Computed values

According to SevenNet-0 (machine-learned potential), AgZr₂Sc₂ (space group I4/mmm, #139) has a frequency of the lowest Γ-point optical mode (negative values denote imaginary frequencies) of 61.74 1/cm.

According to RPA@r2SCAN, HgSnSe₂ (space group R3m, #160) has a formation energy per atom of -0.2 eV atom⁻¹.

According to DFT-HSE06, Cd₂PbS₃ (space group Imm2, #44) (+3% uniaxial strain parallel to [001]) has a theoretical band gap Eg of 2.5 eV.

At the evGW@r2SCAN level, SiBr₃ (space group R3̄, #148) (under 3 GPa) (remark: doubtful: the step to a band edge, which was taken from another method's bands, may not hold here) shows a theoretical Eg (direct) of 6.933 eV.

According to DFT-HSE06, HfSn2O6 (space group P-31m) has a theoretical Eg (direct) of 4.860 eV.

At the WC level, Pt₂Co₃Rh (space group P2/m, #10) shows a net spin moment of 1.1 Bohr magnetons per atom.

At the DFT-PBEsol level, NdNi4Ag (space group F-43m) shows a modulus of rigidity (Hill average) of 67.59 GPa, a polycrystalline Young's modulus (Hill) of 176.1 GPa, an elastic stiffness c11 of 221.9 GPa, an elastic stiffness c12 of 112.3 GPa, an elastic stiffness c44 of 77.74 GPa and a largest local magnetic moment (spin contribution) of 2.963 μ_B.

According to DFT-PBEsol, YSeF (space group P6₃/mmc, #194) has a cell volume per atom of 18 Å^3/atom. Experiment gives YSeF (Pnma) a volume of 21.28 Å³/atom (diffraction).